DFT results

Experimentally, ZrAl3 (I4/mmm) has a band gap of 0 eV (tetragonal, a metal, no gap). With r2SCAN meta-GGA, we obtain for D023 ZrAl3 (space group I4/mmm) a calculated band gap of 0.0 eV.
In the lab, PdSe2 (layered pentagonal, Pbca) shows a band gap of 0.5 eV (optical transmission and reflection). Calculations on PdSe2 (space group Pa-3) with N12-SX yield a calculated band gap of 0.0 eV.
Calculations on CeSnO4 (space group P4/nmm) (2 + 2 superlattice) with r2SCAN meta-GGA yield a calculated band gap of 1.3 eV.
Calculations on BaAu2Ga2 (space group P4/nmm) with HSE06 hybrid DFT yield a calculated band gap of 0.0 eV.
With WC, we obtain for ordered Ga0.5Al0.5P0.25As0.75 (space group Pmm2, orthorhombic) a calculated band gap of 1.1 eV.
When YN (Fm-3m) is measured, the band gap is 1.5 eV. With HSE06 hybrid DFT, we obtain for rock-salt YN (space group Fm-3m, cubic) a calculated band gap of 1.1 eV.
Calculations on GaKOS (space group Pmm2, orthorhombic) with LAK yield a calculated band gap of 0.3 eV.
With revM06, we obtain for ordered ZnS0.5Se0.5 (space group I-42d, tetragonal) a calculated band gap of 4.3 eV.